DFT results

Compound  Symmetry  Theory  Computed band gap [eV]  expt.
La4O4Se3  Amm2  HSE06  2.25  band gap 1.89 eV (diffuse reflectance)
CaLaN4  C2, no. 5  r2SCAN  0.00  -
Bi2Si3O9  P63/m  HSE06  5.27  -
CsTlSiSe3  C2/m  G0W0 with spin-orbit coupling  3.41  -
Lu2HgO4  P-3m1  HSE06  3.53  -
MgAl2S4  Pnma, no. 62  HSE06  4.06  optical gap 4.33 eV (at 13 K, by optical absorption, on a single crystal)
AgCu2PSe4  I-42m  HSE06  1.25  -
Bi3O3S  R-3, no. 148  HSE06  0.00  -
BaZnOSe  Cmcm, no. 63  r2SCAN  2.41  -
Zn2GeSiN4  Pmn21  HSE06  3.49  -
Ba3Zr2S7  I4/mmm  r²SCAN+rVV10  0.78  Ba3Zr2S7 (P42/mnm): band gap 1.28 eV (single crystal, 295 K, photoluminescence peak)
FeSi-type RuSi  -  PBE0  1.42  band gap 0.31 eV (activated resistivity)
FeCoB3  Cmcm, no. 63  r2SCAN  0.00  -
Sc3InS6  I41/amd  r2SCAN  1.28  -
TlBiO3  R3c, no. 161  r²SCANh  2.76  -
Ba8In8O19  Cm, no. 8  r²SCANh  2.53  -